First-principles data

Compound  Space group  System  Functional  Result  experiment
ordered ZrSe<sub>0.5</sub>Te<sub>1.5</sub>  #156  -  PBE+D3(BJ)  average volume per atom 28.1 Å3/atom  -
TlGaTe<sub>2</sub>  #140  -  GGA-PBEsol  formation enthalpy -0.33 eV atom⁻¹  -
ordered InP<sub>0.75</sub>As<sub>0.25</sub>  #38  +1% uniaxial strain along [001]  GGA-PBEsol  strain energy per atom 0.440 meV per atom; uniaxial stress (tension positive) 0.558 GPa  -
beta-Si<sub>3</sub>N<sub>4</sub>  #176  -1.6% biaxial strain in the (10-10) plane  MACE-MPA-0 (machine-learned potential)  average volume per atom 10.4 Å3/atom  unstrained Si3N4 (P63/m): volume = 10.42 Å³/atom (diffraction)